Calculations on Al$_{2}$BSb$_{4}$Sc [P3m1] with MS2 (remark: doubtful: it includes the strain energy of another functional's geometry) yield a formation enthalpy of 0.07 eV per atom.
With r²SCAN, we obtain for Ta4NbN5 [P-6m2] a formation enthalpy of -1.36 eV per atom.
Calculations on C$_{2}$SiTi [P3m1] with SCAN (remark: doubtful: it includes the strain energy of another functional's geometry) yield a formation enthalpy of 0.27 eV per atom.
With PET-MAD-S 1.6 (machine-learned potential), we obtain for C$_{2}$HfNb [P4/mmm] a formation enthalpy of -0.91 eV per atom.
Calculations on full-Heusler NiRh$_{2}$Sn with revPBE (remark: doubtful: it includes the strain energy of another functional's geometry) yield a formation enthalpy of -0.18 eV per atom.
With PET-OMat-S (machine-learned potential), we obtain for CaPbSn2Se6 [P4/mmm] a formation enthalpy of -0.28 eV per atom.
Calculations on InP$_{6}$Sc$_{2}$Y$_{3}$ [P3m1] with r²SCAN (remark: doubtful: two programs disagree under PBEsol) yield a formation enthalpy of -1.48 eV per atom.
Calculations on Ge$_{8}$Mo$_{2}$NbW [Pmmm] with r²SCAN (remark: doubtful: it includes the strain energy of another functional's geometry) yield a formation enthalpy of -0.08 eV per atom.
With LDA, we obtain for MnCoAs4 [P2/m] (remark: doubtful: it includes the strain energy of another functional's geometry) a formation enthalpy of -0.29 eV per atom.
Calculations on Sr2Zn5Cd5 [P-6m2] with PW91 yield a formation enthalpy of -0.20 eV per atom.
Calculations on Al$_{3}$As$_{4}$In$_{5}$P$_{4}$ [Cm] with SevenNet-l3i5+D3(BJ) (machine-learned potential) yield a formation enthalpy of -0.29 eV per atom.
Calculations on Na$_{2}$NbS$_{6}$Ta [Fm$\bar{3}$m] with revPBE (remark: doubtful: it includes the strain energy of another functional's geometry) yield a formation enthalpy of -0.80 eV per atom.
Calculations on θ-dinickel silicide with PBEsol yield a formation enthalpy of -0.59 eV per atom. Experimentally, Ni2Si (Pnma) has a formation enthalpy of -139 kJ/mol.
Calculations on AgNi$_{2}$PdSi$_{4}$ [Pm] with SevenNet-0 (machine-learned potential) (remark: doubtful: it relaxed to a cell whose proportions differ from the given one's by over 8%) yield a formation enthalpy of -0.25 eV per atom.
Calculations on InGaPSb [R3m] with PBE+D3(BJ) yield a formation enthalpy of -0.17 eV per atom.
Calculations on alpha-gallium(III) nitride with PW91 yield a formation enthalpy of -0.43 eV per atom. In experiments on GaN (P63mc), the formation enthalpy is -160 kJ/mol (298 K, thermochemical tables).
Calculations on O$_{8}$SbSi$_{2}$Ta [I$\bar{4}$m2] with PBE yield a formation enthalpy of -2.34 eV per atom.
Calculations on AlB$_{2}$GaN$_{4}$ [Amm2] with vdW-DF-cx yield a formation enthalpy of -1.10 eV per atom.
Calculations on W4Se7S [Cm] with PBE+D3(BJ) yield a formation enthalpy of -0.60 eV per atom.
With optB88-vdW, we obtain for N$_{3}$NbWZr [I4mm] (remark: doubtful: it includes the strain energy of another functional's geometry) a formation enthalpy of -1.03 eV per atom.
Calculations on Cd2SnZnO4 [Pmm2] with PBE yield a formation enthalpy of -1.11 eV per atom.
Calculations on BiVS4 [P2/m] with PBE+D3(BJ) yield a formation enthalpy of -0.53 eV per atom.
Calculations on alpha-sodium trioxovanadate(V) [C2/c] with PBE+U yield a formation enthalpy of -2.38 eV per atom. When it is measured, the formation enthalpy is -1147 kJ/mol (monoclinic, 298 K).
Calculations on Ga3Al5N8 [P3m1] (P3m1 order with 12% unlike pairs) with PBE (remark: doubtful: it includes the strain energy of another functional's geometry) yield a formation enthalpy of -1.17 eV per atom.
With SevenNet-0 (machine-learned potential), we obtain for Fe$_{3}$Mn [P$\bar{6}$m2] a formation enthalpy of -0.06 eV per atom.
With r2SCAN+rVV10, we obtain for InB3N2P2 [Imm2] (remark: doubtful: it includes the strain energy of another functional's geometry) a formation enthalpy of -0.02 eV per atom.
With PBEsol, we obtain for Pb6ZnSe7 [R-3m] a formation enthalpy of -0.50 eV per atom.
Calculations on Se$_{5}$Ta$_{2}$ [Pbam] with LDA yield a formation enthalpy of -0.34 eV per atom.
Calculations on AsBi$_{2}$Te$_{3}$ [P$\bar{3}$m1] with rev-vdW-DF2 yield a formation enthalpy of 0.00 eV per atom.
Calculations on zinc blende boron nitride with PBE yield a formation enthalpy of -1.20 eV per atom. Experiment gives it a formation enthalpy of -266.1 kJ/mol (cubic (c-BN), 298 K).
With revPBE, we obtain for RuGeO4 [Cmmm] (remark: doubtful: it includes the strain energy of another functional's geometry) a formation enthalpy of -1.07 eV per atom.
With LDA, we obtain for C7Si5 [P3m1] (remark: doubtful: it includes the strain energy of another functional's geometry) a formation enthalpy of 0.43 eV per atom.